DFT results

## K3GaO3 (C2/m)
HSE06 results
V/N: 18.0 A^3/atom

## BiInTe (P-3m1)
r²SCANh results
V/N: 38.0 A^3/atom

## antiperovskite tetrairon mononitride
r²SCAN, with independent particles results
thin-film extinction coefficient (k) at λ = 193 nm: 1.91
film refractive index at 193 nm: 1.90

## AcNi2Ge2 (C2/c)
r2SCAN results
rms electron velocity at the Fermi level: 3.36 10⁵ m/s
intermediate plasma frequency ωp normalized to the smallest ωp: 1.04

## CdFe2(AsO4)2(OH)2 (P21/c)
r²SCAN+U results
formation energy: -1.49 eV per atom

## YScV2O8 (I-4m2)
r2SCAN results
lattice thermal conductivity along the most conductive direction at 300 K (BTE, r2SCAN): 3.13 W/(m K)
relative increase in r²SCAN κ_lat at T = 300 K on removing phonon-isotope scattering: 0.1 %

## LaMnSi (P4/nmm)
r2SCAN results
maximum on-site magnetic moment: 3.64 Bohr magnetons
energy of the lowest non-ferromagnetic order relative to the ferromagnetic state: -146 meV per magnetic atom
observed: ordered moment 3.27 μB (powder, for Mn, 1.4 K, neutron diffraction)

## TlPd2S3 (P-3m1)
r2SCAN results
bulk elastic modulus: 34 GPa

## LHO pyrochlore
PBEsol results
static k value: 27.8
observed: La2Hf2O7 (pyrochlore, Fd-3m): static permittivity 22 (298 K, approximate, 25 nm epitaxial film on Si(001), high frequency, C-V accumulation capacitance)

## Ca2CuIn3 (P3m1)
r2SCAN results
net magnetic moment μ: 0.00 μB per atom

## ordered Mg0.75Cd0.25S (P-43m)
r2SCAN results
high-frequency dielectric constant: 4.14

## Sc4TaN5 (Immm)
r2SCAN results
minimum over directions of the r2SCAN phonon-limited resistivity ρ at 300 K: 30.18 μΩ·cm
ρ_max/ρ_min over crystal directions in r2SCAN: 3.70
phonon contribution to the resistivity at 77 K (Ziman formula, r2SCAN meta-GGA): 7.51 μΩ·cm
phonon-limited temperature coefficient of resistivity α (r2SCAN, 300 K): 0.391 % per K
electron transport lifetime τtr at 300 K (Drude model, r2SCAN): 5.0 fs
r2SCAN plasma frequency: 4.59 eV

## ordered ZnSe0.8S0.2 (R3m)
r2SCAN results
calculated Kane energy EP of the lowest direct interband transition: 6.71 eV

## Cu2InBS4 (I-4)
HSE06 results
net magnetic moment μ: 0.00 μB per atom

## Ca2YNbO6 (P21/c)
HSE06 results
calculated Eg^dir: 5.18 eV
mass per unit volume: 4.57 g cm⁻³
energy relative to the most stable decomposition products: 11 meV per atom

## Be2Si2AsP3 (C2)
r²SCANh results
calculated Eg^dir: 1.87 eV
calculated Eg (with SOC): 1.71 eV
mass per unit volume: 2.93 g cm⁻³
energy relative to the most stable decomposition products: 4 meV per atom

## CoV2S4 (C2/m)
r2SCAN results
maximum on-site magnetic moment: 2.25 Bohr magnetons
μ_0M_s: 0.10 T
modulus of the electron spin polarization P(EF): 100 %
energy of the lowest non-ferromagnetic order relative to the ferromagnetic state: -49 meV per magnetic atom

## ZnGa2GeN4 (Pmn21)
r2SCAN results
clamped-ion permittivity ε∞ computed with the r2SCAN functional: 5.44

## ZnMnTi2O6 (R3)
r²SCAN+U results
maximum on-site magnetic moment: 4.13 Bohr magnetons
μ_0M_s: 0.00 T
energy of the lowest non-ferromagnetic order relative to the ferromagnetic state: -6 meV per magnetic atom

## CaYAlSiO6 (Pc)
a fit to the RPA's screening (on r²SCAN's bands) results
screening parameter: 1.52 Å⁻¹

## Zr6CuBi2 (P-62m)
r2SCAN results
net magnetic moment μ: 0.00 μB per atom

## ordered Mg0.8Cd0.2Te (I-4)
HSEsol results
V/N: 33.2 A^3/atom

## Ag3Bi4O12 (Im-3)
r²SCAN+rVV10 results
formation energy: -0.76 eV per atom

## Ga4GeSb2Se (I-42m)
r2SCAN results
vertical energy gap from the conduction band edge to the next band up: 1.15 eV
smallest separation ΔE_min to the next band for near-edge hole states: 0.00 eV
smallest principal effective mass of holes: 0.35 m_e
hole effective mass in the heaviest direction: 0.41 m_e
depth of the highest opposite-spin valence state below the valence band maximum: 0.00 eV
VB1–VB2 splitting at the VBM: 0.00 eV

## MgCd2ZnSe4 (I-42m), temperature: 300
r²SCAN+rVV10 results
κL along c at 300 K (r2SCAN-BTE): 5.22 W/(m K)

## Ni3Pd7 (C2/m)
r2SCAN results
V/N: 13.9 A^3/atom

## Ag4Ga (I4/m)
isotropic Eliashberg theory in r²SCAN results
r2SCAN superconducting transition temperature from isotropic Eliashberg theory including any spin-orbit correction: 0.2 K

## Ho2TeSe2 (Immm), temperature: 300
Boltzmann equation in PET-OMat, on a structure that the potential relaxed and DFT didn't results
directionally averaged lattice contribution to the thermal conductivity at 300 K (MLFF + BTE): 2.78 W/(m K)
largest principal value of the lattice thermal conductivity tensor at 300 K (machine learning interatomic potential, phonon BTE): 3.42 W/(m K)
κL along the lowest-κ direction at 300 K (MLIP, BTE): 1.57 W/(m K)
κL anisotropy (max/min) at 300 K from the phonon BTE with an ML potential: 2.18
directionally averaged lattice thermal conductivity κL of the isotopically pure crystal at 300 K from the phonon BTE with an ML potential: 2.81 W/(m K)
average phonon linewidth-to-frequency ratio at 300 K from the Boltzmann transport equation with a machine-learned interatomic potential: 3.52 %

## Be2Ge2Sb3P (C2)
r2SCAN results
shear modulus: 47 GPa
tensile modulus: 113 GPa

## HfCrB4 (P6/mmm), (10-11) surface
r2SCAN results
surface energy σ: 3.15 J/m²

## ScTa5C5 (C2/m)
r2SCAN results
photon-energy span of the hyperbolic band: 0.00 eV
C* (CIE L*C*h): 2
lightness index L*: 74
redness (a*): -2
b* (yellowness/blueness): 1
minimum plasma frequency over polarization directions: 3.29 eV

## TiGeTe6 (C2/m), (100) surface
r²SCAN+rVV10 results
valence band maximum below the vacuum level: 4.91 eV